Calculated properties

CoFeNi in No. 44
functional: EAM (force field)
arithmetic mean of the Voigt and Reuss shear moduli: 54.38 GPa
Young's modulus (Voigt–Reuss–Hill average): 146.1 GPa
Poisson's ratio (Voigt–Reuss–Hill average): 0.343
vL (polycrystal): 5.157 km s⁻¹
shear sound speed (polycrystalline): 2.519 km s⁻¹
Debye temperature from elastic wave velocities: 376.5 K
experiment: CoFeNi (alloy, Fm-3m): Young's modulus 174 GPa (isotropic average from single-crystal sound velocities); CoFeNi (Fm-3m): Poisson's ratio 0.35 (polycrystal); CoFeNi (fcc, Fm-3m): shear modulus 62.1 GPa

B2 nickel monoaluminide in No. 221
functional: PET-OMat-S (machine-learned potential)
arithmetic mean of the Voigt and Reuss shear moduli: 73.51 GPa
Young's modulus (Voigt–Reuss–Hill average): 190.8 GPa
experiment: shear modulus 71.5 GPa (polycrystal, 295 K), Young's modulus 183.1 GPa (ultrasonic pulse-echo)

PtCoGeSi in P21
functional: PET-OMat-S (machine-learned potential)
arithmetic mean of the Voigt and Reuss shear moduli: 47.35 GPa
Young's modulus (Voigt–Reuss–Hill average): 129.1 GPa
Poisson's ratio (Voigt–Reuss–Hill average): 0.363
vL (polycrystal): 4.539 km s⁻¹
shear sound speed (polycrystalline): 2.106 km s⁻¹
Debye temperature from elastic wave velocities: 294.4 K

RbO4I in F-43m
functional: MACE-MPA-0 (machine-learned potential)
arithmetic mean of the Voigt and Reuss shear moduli: 4.17 GPa
Young's modulus (Voigt–Reuss–Hill average): 11.17 GPa
elastic stiffness c11: 13.85 GPa
elastic stiffness c12: 10.33 GPa
elastic stiffness c44: 7.34 GPa

As3Ga4 in No. 166
functional: PET-OMat-S (machine-learned potential)
arithmetic mean of the Voigt and Reuss shear moduli: 5.97 GPa
Young's modulus (Voigt–Reuss–Hill average): 17.27 GPa
elastic stiffness c11: 62.83 GPa
elastic stiffness c12: 47.58 GPa
elastic stiffness c13: 48.55 GPa
elastic stiffness c33: 62.29 GPa

AsCuIn2S2 in No. 119
functional: PET-MAD-S 1.6 (machine-learned potential)
arithmetic mean of the Voigt and Reuss shear moduli: 26.15 GPa
Young's modulus (Voigt–Reuss–Hill average): 69.09 GPa
elastic stiffness c11: 112.8 GPa
elastic stiffness c12: 31.94 GPa
elastic stiffness c13: 52.24 GPa
elastic stiffness c33: 81.55 GPa

F2LiMg in No. 123, 10 GPa
functional: PET-OMAD-S (machine-learned potential)
arithmetic mean of the Voigt and Reuss shear moduli: 24.53 GPa
Young's modulus (Voigt–Reuss–Hill average): 66.93 GPa
elastic stiffness c11: 204.6 GPa
elastic stiffness c12: 80.59 GPa
elastic stiffness c13: 40.40 GPa
elastic stiffness c33: 88.94 GPa

BeCd2Se2Te in P3m1
functional: PET-OMAD-S (machine-learned potential)
arithmetic mean of the Voigt and Reuss shear moduli: 19.53 GPa
Young's modulus (Voigt–Reuss–Hill average): 52.13 GPa
elastic stiffness c11: 79.01 GPa
elastic stiffness c12: 36.12 GPa
elastic stiffness c13: 36.22 GPa
elastic stiffness c33: 101.3 GPa